Simulation summary

CaFe2O4-type BaDy$_2$O$_4$
functional: HSE06
remark: 4f levels left out
calculated least direct gap: 4.75 eV

CdF$_2$ (#166)
functional: r2SCAN+rVV10
formation energy: -2.44 eV/atom
experimental value: CdF2 (Fm-3m): formation enthalpy -700 kJ/mol (298 K, thermochemical tables)

TlRa$_2$PaO$_6$ (#186)
functional: HSE06
calculated band gap: 3.85 eV

TlIn$_3$Se$_4$ (#97)
functional: r2SCAN
formation energy: -0.62 eV/atom

CaNiGe3 (I4mm)
functional: r2SCAN
net magnetic moment: 0.00 μB/atom

FeVO$_4$ (#139)
functional: r2SCAN+U
density: 4.11 g/cm³
energy above competing phases: 253 meV/atom
experimental value: FeVO4 (phase not stated): density 3.65 g/cm³ (crystalline phase)

HgPd2F6 (R3)
functional: r2SCAN
volume: 15.7 Å³/atom

TiP2Se3S3 (P1)
functional: r2SCAN
net magnetic moment: 0.00 μB/atom

CdFeInS4 (P3m1)
functional: r2SCAN
formation energy: -0.63 eV/atom

HfZr$_4$Sb$_4$ (#162)
functional: r2SCAN
density: 8.59 g/cm³
cohesive energy: 5.09 eV/atom
states at Fermi level: 0.70 per eV per atom

LaPd3Pb2 (P6/mmm)
functional: r2SCAN
volume: 22.6 Å³/atom

Eu2AlGe2 (P4/mbm)
functional: r2SCAN
volume: 23.4 Å³/atom

Gd5Sn3 (P63/mcm)
functional: r2SCAN
density: 7.98 g/cm³
energy above competing phases: 20 meV/atom
cohesive energy: 4.56 eV/atom
states at Fermi level: 0.29 per eV per atom

Mg2Pt2Sn (P4/mbm)
functional: r2SCAN
density: 10.47 g/cm³
cohesive energy: 4.27 eV/atom
states at Fermi level: 0.344 per eV per atom

YUN$_3$ (#62)
functional: PBE
net magnetic moment: 0.00 μB/atom

BiMnO$_3$ (#160)
functional: r2SCAN+U+rVV10
density: 8.23 g/cm³
energy above competing phases: 30 meV/atom
states at Fermi level: 0.12 per eV per atom
experimental value: BiMnO3 (perovskite): density 8.43 g/cm³ (from unit-cell volume)

FeSbOF$_6$ (#74)
functional: r2SCAN+U
formation energy: -2.28 eV/atom

GdPt2 (Fd-3m)
functional: r2SCAN
shear modulus: 77.9 GPa
Young's modulus: 203 GPa

CaMn3GeO8 (Cm)
functional: r2SCAN+U
net magnetic moment: 0.00 μB/atom

TaEuO4 (P2/c)
functional: HSE06
band gap by HSE06: 3.50 eV

Cs3NiO2(O2)2 (C2/m)
functional: r2SCAN+U
density: 3.70 g/cm³
energy above competing phases: 37 meV/atom

NaVO2F2 (I41md)
functional: r2SCAN+rVV10
net magnetic moment: 0.00 μB/atom

Na$_2$BeCl$_4$ (#11)
functional: PBE
net magnetic moment: 0.00 μB/atom

PrAsTe (#62)
functional: PBE
density: 6.79 g/cm³
energy above competing phases: -71 meV/atom